Simulation summary

LiNa2SbSe4 [I-4] was studied in r2SCANh, where its computed lowest direct band-gap energy E_dir equals 2.145 eV.

K3AsP2 [C2/c] was studied in DD-RSH-CAM, where its computed lowest direct band-gap energy E_dir equals 1.581 eV.

PbO [F-43m] was studied in DFT-LDA, where its computed lowest direct band-gap energy E_dir equals 0.413 eV. Measurements on PbO (P4/nmm) find a smallest direct gap of 2.84 eV (300 K, optical absorption).

Within vdW-DF-cx, Ta2La4O11 [P-1] is found to have a computed lowest direct band-gap energy E_dir of 3.273 eV.

Ag3NaFr4S4 [C2/m] (at 2 GPa) was studied in HSE06 hybrid DFT, where its computed lowest direct band-gap energy E_dir equals 3.006 eV.

Within optB88-vdW, C9H6FeO8 [P-1] (at 0.5 GPa) is found to have a computed lowest direct band-gap energy E_dir of 2.318 eV.

Within HSE06 hybrid DFT, Rb4O8ICl3 [Imm2] (-2% uniaxial strain along [010]) is found to have a computed lowest direct band-gap energy E_dir of 3.101 eV.

Mo2O2ICl7 [P1] (-0.75% biaxial strain in the (100) plane) was studied in rev-vdW-DF2, where its computed lowest direct band-gap energy E_dir equals 0.584 eV.

Within r2SCAN+D3(BJ), PtTi3S8 [R-3m] (+4.5% biaxial strain in the (0001) plane, other dimensions held) is found to have a computed lowest direct band-gap energy E_dir of 0.576 eV.

PtSeS [P2/m] (P2/m order with 58% unlike pairs) was studied in TM, where its computed lowest direct band-gap energy E_dir equals 0.860 eV.

Na2H2Te [C2/c] was studied in mBJ, where its computed lowest direct band-gap energy E_dir equals 4.477 eV.

Al2Na2As3 [P2_1/c] (+2.4% biaxial strain in the (010) plane) was studied in rSCAN, where its computed lowest direct band-gap energy E_dir equals 1.550 eV.